First-principles data

formula, symmetry, case, functional, remark, result, observed
ordered Sc0.5Al0.25Ga0.25N, Pm, 3 + 3 superlattice, TASK, -, calculated energy gap 3.84 eV, -
ZrSnS2Se2, Cm, -, HSE06+D3(BJ), doubtful, calculated energy gap 0.39 eV, -
ordered InAsTe0.5S0.5Se2, P3m1, 1 + 1 superlattice, HSE06, -, calculated energy gap 0.62 eV, -
CoNiSi, Pnma, -, GGA-PBEsol, -, electronic density of states near the Fermi level (within about 0.4 eV) 0.788 states/eV per atom, -
Mo4Ir2PtAg, Pmm2, -, r²SCAN, -, electronic density of states near the Fermi level (within about 0.4 eV) 0.573 states/eV per atom, -
CaMnO2, Pmmn, 4 + 4 superlattice, HSE06, not the ground state, net spin moment 1.25 μB/atom, -
CrB-type YSi, Cmcm, -, mBEEF, -, calculated energy gap 0.00 eV, "band gap 0 eV (metallic, no gap)"
HfGeO4, I4_1/a, -, GGA-PBEsol, -, median energy of optical transitions 9.221 eV, -
CaMgSbI, -, sheet, HSE06+D3, -, calculated minimum vertical band gap 2.743 eV, -
scheelite-type BaMoO4, I41/a, -, r²SCAN, -, atomic volume 16.7 Å³ per atom, "volume 16.67 Å³/atom (298 K, diffraction)"
ScNiZn, Imma, -, PBEsol+DMFT, -, maximum long-time d-shell magnetic moment in the paramagnetic phase 0.047 Bohr magnetons; largest instantaneous d-shell magnetic moment 0.996 Bohr magnetons; ratio of the quasiparticle effective mass to the band mass 1.129, -
BaSrGaNbO6, R-3m, 2 + 2 superlattice, N12, doubtful, directionally averaged hole effective mass (harmonic mean) 1.317 m_e, -